{"compound": "cubic potassium lanthanum titanium oxide KLaTi2O6", "space_group": "Fm-3m", "system": "same cell size and shape as KLaHf2O6", "method": "PBE", "Hill shear modulus [GPa]": 65.12, "VRH Young's modulus [GPa]": 156.2, "elastic stiffness constant C11 [GPa]": 151.7, "elastic stiffness constant C12 [GPa]": 54.14, "elastic stiffness constant C44 [GPa]": 79.01}
{"compound": "tetragonal ordered SrHf0.5Ti0.5O3", "space_group": "P4/mmm", "method": "optB88-vdW", "remark": "doubtful", "hole effective mass (harmonic mean over directions) [m₀]": 1.232}
{"compound": "tetragonal strontium ruthenium tin oxide Sr2RuSnO6", "space_group": "I4/m", "method": "MACE-MPA-0 (machine-learned potential)", "remark": "without LO-TO splitting", "maximum zone-center phonon frequency (no LO-TO splitting) [cm⁻¹]": 681}
{"compound": "cubic intermetallic Dy3Fe6Ga2", "space_group": "Im-3m", "method": "PBE", "ΔHf [eV per atom]": -0.20}
{"compound": "6H-SiC", "space_group": "P63mc", "system": "(0001) plane strained biaxially by +1.6%, remaining dimensions unchanged", "method": "GFN1-xTB (tight binding)", "CBM effective mass [m₀]": 0.62, "expt.": "unstrained SiC (6H, P63mc): electron mass 0.69 m_e"}
{"compound": "Ga2AlN3", "space_group": "Imm2", "method": "HSE06@PBE", "calculated direct band gap [eV]": 3.808, "expt.": "Ga2AlN3 (alloy, P63mc): band gap 4.09 eV (film, photoluminescence peak)"}
{"compound": "LiMo3S6", "space_group": "P-3m1", "method": "vdW-DF-C09", "electronic density of states near the Fermi level (within about 0.2 eV) [states/eV per atom]": 0.569}
{"compound": "Eu4BC4", "space_group": "Pbam", "method": "PBE+U", "largest single-site spin moment (m_max) [μB]": 6.790}
{"compound": "tetragonal GeS2", "space_group": "P42/nmc", "method": "RPBE+D3", "ΔHf [eV per atom]": -0.37, "expt.": "GeS2 (phase not stated): formation enthalpy -125.4 kJ/mol (298 K)"}
{"compound": "orthorhombic yttrium scandium aluminum nitride YSc2Al2N5", "space_group": "Imm2", "method": "AM05", "hole effective mass (harmonic mean over directions) [m₀]": 0.377}
{"compound": "trigonal WReSe2Te2", "space_group": "P3m1", "method": "optB88-vdW", "remark": "doubtful: it includes the strain energy of another functional's geometry", "ΔHf [eV per atom]": 0.00}
{"compound": "orthorhombic tantalum rhenium boride TaReB", "space_group": "Fmmm", "method": "r2SCAN", "remark": "doubtful: it includes the strain energy of another functional's geometry", "ΔHf [eV per atom]": -0.42}
{"compound": "ScAl3O6", "space_group": "R3", "method": "PBE", "theoretical density [g/cm3]": 3.886, "average nearest-neighbor distance [Å]": 1.900, "lattice constant a [Å]": 4.958, "c-axis length [Å]": 13.36, "⟨d⟩ from the Al site to its 6 NNs [Å]": 1.946}
{"compound": "NiCu4", "space_group": "R-3m", "method": "EAM (force field)", "elastic stiffness constant C44 [GPa]": 48.44, "ν_VRH": 0.313, "longitudinal wave speed cL in a polycrystal [km/s]": 4.869, "transverse sound velocity vt of the polycrystalline aggregate [km/s]": 2.538, "Debye temperature derived from elastic moduli [K]": 373.1}
{"compound": "rhombohedral gallium germanide Ga3Ge2", "space_group": "R-3m", "system": "same cell size and shape as Sn3Ge2", "method": "rVV10", "remark": "doubtful: a control may not isolate what it is meant to, or may not be quite as described", "average nearest-neighbor distance [Å]": 2.924, "⟨d⟩ from the Ga site to its 12 NNs [Å]": 3.425}
{"compound": "trigonal ordered Mg0.1Cd0.1Hg0.8Se", "space_group": "P3m1", "method": "MACE-MPA-0 (machine-learned potential)", "Hill shear modulus [GPa]": 12.88, "VRH Young's modulus [GPa]": 34.87, "elastic stiffness constant C11 [GPa]": 57.91, "elastic stiffness constant C12 [GPa]": 34.92, "elastic stiffness constant C13 [GPa]": 26.38, "elastic stiffness constant C33 [GPa]": 66.53}